r2SCAN+rVV10 shifted to the HSE06 gap predicts that NpSc3Rb3S8 in R-3m, no. 166 has a long-wavelength index of refraction of 2.13, a clamped-ion dielectric permittivity ε(∞) of 4.53, a refractive index n (λ = 589 nm) of 2.21, a long-wavelength birefringence of 0.147, a birefringence at a wavelength of 589 nm of 0.179 and a constringence of 19.
r2SCAN shifted to the HSE06 gap predicts that magnesium oxide in P63mc, no. 186 has a long-wavelength index of refraction of 1.64, a clamped-ion dielectric permittivity ε(∞) of 2.68, a refractive index n (λ = 589 nm) of 1.66, a long-wavelength birefringence of 0.006, a birefringence at a wavelength of 589 nm of 0.007 and a constringence of 43. As measured, MgO (fcc, Fm-3m) has a refractive index of 1.736 (at 589 nm). As measured, MgO (rocksalt, Fm-3m) has an electronic permittivity of 2.95 (single crystal, 295 K, infrared reflectance).
r2SCAN shifted to the HSE06 gap predicts that Hg2P3Cl in C2/c, no. 15 has a long-wavelength index of refraction of 3.09, a clamped-ion dielectric permittivity ε(∞) of 9.52, a refractive index n (λ = 589 nm) of 3.69, a long-wavelength birefringence of 0.167, a birefringence at a wavelength of 589 nm of 0.303 and a direct absorption onset at α = 1 μm⁻¹ of 2.27 eV.
r2SCAN shifted to the HSE06 gap gives Sr13Y6F43 in R3 a long-wavelength index of refraction of 1.62, a clamped-ion dielectric permittivity ε(∞) of 2.61, a refractive index n (λ = 589 nm) of 1.77, a long-wavelength birefringence of 0.077, a birefringence at a wavelength of 589 nm of 0.228 and a direct absorption onset at α = 1 μm⁻¹ of 2.00 eV.
r2SCAN shifted to the HSE06 gap gives UCaLiN3 in P21/m, no. 11 a long-wavelength index of refraction of 2.46, a clamped-ion dielectric permittivity ε(∞) of 6.07, a refractive index n (λ = 589 nm) of 2.63, a long-wavelength birefringence of 0.370, a birefringence at a wavelength of 589 nm of 0.470 and a direct absorption onset at α = 1 μm⁻¹ of 2.81 eV.
r2SCAN+rVV10 shifted to the HSE06 gap predicts that C16H13NO2S in Cc, no. 9 has a long-wavelength index of refraction of 1.90, a clamped-ion dielectric permittivity ε(∞) of 3.62, a refractive index n (λ = 589 nm) of 2.01, a long-wavelength birefringence of 0.619, a birefringence at a wavelength of 589 nm of 0.798 and a constringence of 8.6.
r2SCAN shifted to the HSE06 gap gives ReSrO3 in C2/m, no. 12 a long-wavelength index of refraction of 2.27, a clamped-ion dielectric permittivity ε(∞) of 5.16, a refractive index n (λ = 589 nm) of 2.47, a long-wavelength birefringence of 0.365, a birefringence at a wavelength of 589 nm of 0.595 and a direct absorption onset at α = 1 μm⁻¹ of 2.27 eV.
r2SCAN+rVV10 shifted to the HSE06 gap predicts that Au2NaPSe4 in I222, no. 23 has a long-wavelength index of refraction of 2.66, a clamped-ion dielectric permittivity ε(∞) of 7.06, a refractive index n (λ = 589 nm) of 2.93, a long-wavelength birefringence of 0.315, a birefringence at a wavelength of 589 nm of 0.397 and a direct absorption onset at α = 1 μm⁻¹ of 2.32 eV.
r2SCAN shifted to the HSE06 gap predicts that Sn2Co2VNb in Pm, no. 6 has a long-wavelength index of refraction of 4.69, a clamped-ion dielectric permittivity ε(∞) of 22.0, a refractive index n (λ = 589 nm) of 7.67, a long-wavelength birefringence of 0.013, a birefringence at a wavelength of 589 nm of 0.568 and a direct absorption onset at α = 1 μm⁻¹ of 1.69 eV.
r2SCAN+U shifted to the HSE06 gap gives Nd2MgFeO6 in P21/c a long-wavelength index of refraction of 2.28, a clamped-ion dielectric permittivity ε(∞) of 5.20, a refractive index n (λ = 589 nm) of 2.72, a long-wavelength birefringence of 0.179, a birefringence at a wavelength of 589 nm of 0.648 and a direct absorption onset at α = 1 μm⁻¹ of 2.07 eV.
r2SCAN shifted to the HSE06 gap + SOC predicts that Na2BiInS4 in P2/m has a long-wavelength index of refraction of 2.69, a clamped-ion dielectric permittivity ε(∞) of 7.24, a refractive index n (λ = 589 nm) of 3.04, a long-wavelength birefringence of 0.231, a birefringence at a wavelength of 589 nm of 0.381 and a direct absorption onset at α = 1 μm⁻¹ of 2.37 eV.
r2SCAN shifted to the HSE06 gap predicts that Gd2GeO7C in P-1, no. 2 has a long-wavelength index of refraction of 1.82, a clamped-ion dielectric permittivity ε(∞) of 3.29, a refractive index n (λ = 589 nm) of 1.84, a long-wavelength birefringence of 0.074, a birefringence at a wavelength of 589 nm of 0.077 and a constringence of 59.